KMgVO4 (R-3)
functional: r2SCAN
mass per unit volume: 2.79 g/cm³
cohesion energy: 5.36 eV/atom

RbSb (C2/m, no. 12)
functional: r2SCAN+rVV10
ΔEf: -0.45 eV/atom
experimental value: RbSb (P212121): formation enthalpy = -100 kJ/mol (298.15 K, National Bureau of Standards selected value)